Computed values

Sr$_3$GeO$_5$ in P4/ncc by an estimate of Ce³⁺'s light (r2SCAN+U ΔSCF and a learned potential's force constants, scaled to measurement) => predicted energy of the 5d–4f luminescence of Ce³⁺ 2.62 eV
ReTa$_3$Sb$_{12}$O$_{32}$ in P1 by r2SCAN => magnetic moment 0.00 μB/atom
TaSiAs in Pnma by r2SCAN => formation energy per atom -0.47 eV per atom
zirconium antimonide (Zr$_3$Sb) in Cmcm by r2SCAN => formation energy per atom -0.52 eV per atom
strontium manganese iron oxide (Sr$_6$Mn$_2$Fe$_2$O$_{13}$) in Cmmm by r2SCAN => density ρ 5.32 g/cm³, E$_{compound}$ − E$_{competing}$ phases 10 meV/atom, cohesion energy 5.38 eV per atom
YAsO$_4$ in P2$_1$/c by r2SCAN => mean atomic volume 12.4 Å³ per atom [measured: YAsO4 (I41/amd): volume = 12.40 Å³/atom (diffraction)]
Ce3C2N in P-3m1 by r2SCAN (remark: the magnetic order is undecided) => largest local moment 0.19 Bohr magnetons, magnetization 0.00 T, abs((N_↑ − N_↓)/(N_↑ + N_↓)) at E$_F$ 0.00 %, lowest energy among non-FM spin configurations, referenced to FM -0.6 meV per magnetic atom
Rb2Hf2O5 in C2/m by r2SCAN => bulk modulus B$_0$ 62 GPa
NaTiO$_4$H$_3$ in R-3 by HSE06 => magnetic moment 0.00 μB/atom
scandium oxide (Sc$_5$O) in C2/c by r2SCAN => density ρ 3.27 g/cm³, E$_{compound}$ − E$_{competing}$ phases 92 meV/atom, cohesion energy 4.81 eV per atom, Fermi-level density of states 0.85 per eV per atom
Hf$_7$O$_{11}$N$_2$ in P1 by HSE06 => theoretical minimum direct energy gap 5.10 eV, theoretical E$_g$ (with SOC) 5.02 eV
titanium oxide (Ti$_5$O) in C2/c, He in an interstitial position (He$_\text{i}$) by r2SCAN => binding energy of a single interstitial He atom -2.82 eV, change in cell volume induced by one extra helium atom 5.7 Å3, change in total magnetic moment of the cell on adding one He atom 0.00 Bohr magnetons
lithium magnesium zinc arsenide (Li$_2$MgZnAs$_2$) in I-42d by r2SCAN => theoretical band gap 1.58 eV
NiBO$_3$ in Cmcm by r2SCAN => theoretical band gap 0.00 eV
scandium titanium nitride (Sc$_9$Ti$_3$N$_{13}$) in R3 by HSE06 => theoretical minimum direct energy gap 2.08 eV
Co5NiGeSi in Pmmn by r2SCAN => formation energy per atom -0.13 eV per atom